| Compound | Symmetry | System | Functional | Remark | Cell volume per atom [Å³ per atom] | observed |
|---|---|---|---|---|---|---|
| tetragonal Bi3S3O2 | I4/mmm | - | r²SCAN+D3(BJ)-ATM | - | 20.6 | volume 20.31 Å³/atom (diffraction) |
| hexagonal MnPd5 | P-62m | - | DFT (LDA) | not the ground state | 14.0 | - |
| LaPd4Zn | Cmmm | -3% biaxial strain in the (100) plane | DFT-PBEsol | - | 17.1 | - |
| orthorhombic BaCaSnO4 | Cmcm | - | SevenNet-0 (machine-learned potential) | - | 15.7 | - |
| monoclinic CuAgGe2N2O2 | Pm | - | DFT-r2SCAN | - | 14.0 | - |
| Ta4Nb4NiPd3 | I4mm | - | AM05 | - | 16.2 | - |
| rhombohedral Cu3Sn2S2 | R-3m | - | DFT-r2SCAN | - | 17.8 | - |
| orthorhombic cobalt phosphosulfide | Pmn2_1 | +2% uniaxial strain along [100] | B1WC | - | 13.1 | - |
| tetragonal TiCu2Pd | P4/mmm | - | DFT-r2SCAN | - | 13.7 | - |
| Zr3NiO | Cmcm | - | DFT-HSE06 | - | 15.9 | - |
| trigonal BaSrAl2Ga2O8 | P-3 | +0.5% biaxial strain in the (0001) plane | DFT-PBEsol | - | 14.0 | - |
| Sn2GeSTe2 | Cm | - | DFT-PBEsol | - | 26.9 | - |
| tetragonal Sr2Mn3As2O2 | I-4m2 | - | HISS | - | 18.6 | - |
| stannite Cu2ZnGeTe4 | - | -0.75% uniaxial strain along [100] | DFT-HSE06 | - | 27.4 | - |
| rhombohedral CaAg4Au | R3m | - | DFT-PBEsol | - | 19.2 | - |
| tetragonal Ba2IrZnN | P4/mmm | +1% uniaxial strain along [110] | r²SCAN+SOC | - | 25.5 | - |
| Mg3Zn2O5 | R-3m | at 2 GPa | WC | - | 9.5 | - |
| rhombohedral Bi2In2STe5 | R3m | - | r²SCAN+rVV10 | - | 31.7 | - |
| trigonal yttrium oxytelluride | P-3m1 | - | DFT-HSE06 | - | 18.8 | - |
| orthorhombic Al2MoNi | Cmmm | - | DFT-PBEsol | - | 13.3 | - |
| orthorhombic LaBiAl2O6 | Imm2 | -3% uniaxial strain along [100] | DFT (LDA) | - | 10.4 | - |
| tetragonal CdSiN2 | I-42d | - | BLYP+D3(BJ) | - | 12.0 | - |
| monoclinic Sn6S3TeSe2 | Cm | - | DFT-PBEsol | - | 25.7 | - |
| tetragonal Be2SSe | P-4m2 | at 8 GPa | DFT-r2SCAN | - | 14.6 | - |
| tetragonal MoCrN | P4/nmm | - | HSE12s | - | 10.2 | - |
| rhombohedral NaZnTeH | R-3m | - | rev-vdW-DF2 | - | 21.9 | - |
| orthorhombic Sc5SbP4 | Immm | - | MACE-MPA-0 (machine-learned potential) | - | 20.1 | - |
| LiYRhAs | F-43m | - | DFT-PBEsol | - | 16.0 | - |
| CsNS3 | R3m | - | DFT-HSE06 | - | 31.8 | - |
| hexagonal Zr4GaC2S | P-6m2 | - | SevenNet-0 (machine-learned potential) | - | 16.6 | - |
| monoclinic Ir2Pd3 | C2/m | - | DFT-r2SCAN | - | 14.6 | - |
| tetragonal WRu2Ni | P4/mmm | - | DFT-r2SCAN | - | 13.3 | - |